Simulation summary

- O1-NiO$_{2}$: DFT-LDA (remark: doubtful: it relaxed to a cell whose proportions differ from the given one's by over 8%) atomic volume 9.3 Å³/atom
- trigonal GaAu$_{2}$Cu$_{9}$ [P$\bar{3}$m1]: DFT (PBEsol) atomic volume 12.6 Å³/atom
- rhombohedral BaCu$_{2}$Al [R$\bar{3}$m], +2.25% [0001] uniaxial strain: HSEsol atomic volume 23.2 Å³/atom
- cubic Ba$_{2}$ZrSnO$_{6}$ [Fm$\bar{3}$m], pressure: 6 GPa: rigid-ion Morse (force field) atomic volume 13.9 Å³/atom
- trigonal ordered In$_{0.5}$Ga$_{0.5}$Te [P3m1]: r²SCAN+rVV10 atomic volume 33.0 Å³/atom
- orthorhombic Ra$_{3}$CaO$_{4}$ [Cmmm]: r²SCAN+D4 atomic volume 20.9 Å³/atom
- orthorhombic Cs$_{2}$P$_{2}$SO$_{5}$ [Imm2], under biaxial strain of +2% in the (001) plane: DFT-LDA atomic volume 21.8 Å³/atom
- ScCu4Ga [Cmmm]: DFT (r2SCAN) atomic volume 14.1 Å³/atom
- hexagonal Ba$_{3}$La [P$\bar{6}$m2]: SevenNet-0 (machine-learned potential) atomic volume 54.2 Å³/atom
- BiO2 [C2/c]: DFT (r2SCAN) atomic volume 14.3 Å³/atom [lab value: volume 13.98 Å³/atom (diffraction)]
- In5GaS8 [I-4]: r²SCAN+SOC atomic volume 23.4 Å³/atom
- rhombohedral InGaO$_{3}$ [R3c], under biaxial strain of +0.75% in the (0001) plane: PET-MAD-S 1.6 (machine-learned potential) atomic volume 11.1 Å³/atom [lab value: unstrained InGaO3 (P63/mmc): volume 11.42 Å³/atom (diffraction)]
- V2Au [C2/m], -1.6% uniaxial strain along [001]: DFT (PBEsol) atomic volume 14.3 Å³/atom
- orthorhombic Ba$_{4}$P$_{2}$S [Cmce]: MACE-MPA-0 (machine-learned potential) atomic volume 38.7 Å³/atom
- tetragonal TiCoSi [P4/nmm], pressure: 15 GPa: SevenNet-l3i5 (machine-learned potential) atomic volume 12.3 Å³/atom
- monoclinic Mo$_{2}$WRu$_{3}$Ni$_{6}$ [C2/m]: PET-OMat-S (machine-learned potential) atomic volume 12.7 Å³/atom
- cubic ScNiAs [F$\bar{4}$3m], under biaxial strain of -1% in the (001) plane: DFT (PBEsol) atomic volume 15.7 Å³/atom
- hexagonal NaBrF$_{2}$ [P6$_{3}$/mmc]: PET-OMAD-S (machine-learned potential) atomic volume 18.2 Å³/atom
- cubic Mg$_{2}$ScAg [F$\bar{4}$3m]: hybrid DFT (HSE06) atomic volume 20.3 Å³/atom
- hexagonal NbB$_{2}$ [P6$_{3}$/mmc]: DFT (r2SCAN) atomic volume 9.9 Å³/atom
- HfZr3Ga4Sb4 [I4mm]: DFT (r2SCAN) atomic volume 21.7 Å³/atom
- tetragonal ordered GaAs$_{0.25}$P$_{0.25}$Sb$_{0.5}$ [I$\bar{4}$]: DFT (PBEsol) atomic volume 24.6 Å³/atom
- orthorhombic ZnAlNO [Pmc2$_{1}$]: vdW-DF3-opt1 atomic volume 11.1 Å³/atom
- MgGeP2O8 [C2/m], -1% uniaxial strain along [001]: DFT (PBEsol) atomic volume 10.5 Å³/atom